First-principles data

formula; symmetry; system; functional; remark; result; experimental value
NaLiCu2Se2; P4mm, No. 99; -; DFT-PBEsol; -; computed band gap Eg 0.3 eV; -
Pd; Fm-3m, No. 225; -; DFT-PBE; -; "DOS within ~0.2 eV of EF 2.250 states/eV per atom; Fermi velocity averaged over the Fermi surface 2.678 10⁵ m/s; arithmetic mean of the Voigt and Reuss shear moduli 43.28 GPa; E_Hill 119.5 GPa; elastic constant C11 195.2 GPa; elastic constant C12 153.1 GPa"; shear modulus = 43 GPa (polycrystal, 298 K, coarse-grained, ultrasonic), Young's modulus = 117 GPa (cold worked), C11 = 226.51 GPa (single crystal, 220 K), C12 = 176.04 GPa (single crystal, 300 K)
rock-salt ScSe; Fm-3m, No. 225; +2.4% uniaxial strain along [111], other dimensions held; DFT-PBE; -; "DOS within ~0.2 eV of EF 0.664 states/eV per atom; Fermi velocity averaged over the Fermi surface 6.026 10⁵ m/s; E_strained − E_unstrained 3.904 meV per atom; stress along the uniaxial loading direction (positive for tension) 2.543 GPa"; -
ZrSeTe; P6_3mc, No. 186; -; rVV10; -; "elastic constant C44 5.19 GPa; Voigt-Reuss-Hill Poisson ratio ν_VRH 0.320"; -
Ga6As5Sb; Cm, No. 8; -; GFN1-xTB (tight binding); -; bulk modulus B0 56 GPa; -
TaSi4C5; Imm2, No. 44; -; PET-MAD-S 1.6 (machine-learned potential); -; lowest Γ-point phonon frequency excluding acoustic modes (imaginary reported as negative) 139.3 cm⁻¹; -
W3Mo5N8; C2/m, No. 12; -; PET-OMAD-S (machine-learned potential); -; bulk modulus B0 356 GPa; -
vacancy-ordered double perovskite Cs2SnCl6; -; -; GLLB-SC; -; computed band gap Eg 5.1 eV; optical gap = 3.97 eV (cubic vacancy-ordered double perovskite, powder, UV-visible reflectance/absorption)
hcp K; -; -; DFT-PBEsol; -; lowest Γ-point phonon frequency excluding acoustic modes (imaginary reported as negative) 33.00 cm⁻¹; -
VReS4; P-6m2; on the lattice of WReS4; MS2; -; "DOS within ~0.2 eV of EF 0.726 states/eV per atom; degree of spin polarisation around EF -13.04 %; largest local magnetic moment (spin contribution) 0.699 Bohr magnetons"; -
NiAs-type MoN; P63/mmc; +0.75% biaxial strain in the (0001) plane; RPBE; -; "DOS within ~0.2 eV of EF 0.471 states/eV per atom; Fermi velocity averaged over the Fermi surface 6.978 10⁵ m/s"; -
SiO2; Ima2, No. 46; -1.6% biaxial strain in the (001) plane; DFT-PBEsol; doubtful; reciprocal of the direction-averaged inverse hole effective mass 3.464 mₑ; -
Hf3MoN2; Cc, No. 9; on the lattice of Hf3ZrN2; DFT-PBE; -; DOS within ~0.4 eV of EF 0.510 states/eV per atom; -
Fe2CoPt; Cmmm, No. 65; -; EAM (force field); -; bulk modulus B0 171 GPa; -
InBPAs; Pmm2, No. 25; -; PBE+D3(BJ); doubtful; DOS within ~0.2 eV of EF 0.082 states/eV per atom; -
Co2Pd2Mn; R3m, No. 160; +1.2% biaxial strain in the (0001) plane; DFT-PBEsol; doubtful; total magnetic moment per atom 1.5 μ_B/atom; -